| Crystal | Symmetry | System | Functional | Remark | Result | experiment |
|---|---|---|---|---|---|---|
| pyrite-type platinum diantimonide | - | - | PBEsol | - | density of states within about 0.4 eV of the Fermi level 0.176 states/eV per atom | - |
| Al3 As1 Sb2 | P3m1, trigonal | - | PBEsol+D3 | - | formation energy -0.2 eV/atom | - |
| BaGdCuSe3 | Cmcm | - | PBE+U | - | volume 27 Å³/atom | volume 25.84 Å³/atom (153 K, diffraction) |
| layered perovskite cesium antimony bromide | - | - | r2SCAN | - | lowest optical phonon at the zone centre (negative if imaginary) 20.63 cm⁻¹ | - |
| O8 Si3 Ti1 | Cmmm, orthorhombic | in the unit cell of GeSi₃O₈ | PBEsol | - | mean distance to the nearest neighbour 1.782 Å; mean distance from the Ti site to its 6 nearest neighbours 1.903 Å | - |
| Ge2 N2 O1 | Cmc2₁, orthorhombic | (100) biaxial strain, ε = +1% | PET-MAD-S 1.6 (machine-learned potential) | - | volume 14 Å³/atom | unstrained Ge2 N2 O1 (Cmc21): volume 13.68 Å³/atom (diffraction) |
| 4H-zinc sulfide | - | - | r2SCAN | doubtful: it includes the strain energy of another functional's geometry | energy relative to the R3m structure 0.65 meV/atom | - |
| scandium | R3̄m, rhombohedral | - | SCAN | - | density of states within about 0.2 eV of the Fermi level 1.813 states/eV per atom; mean Fermi velocity 2.184 10⁵ m/s | - |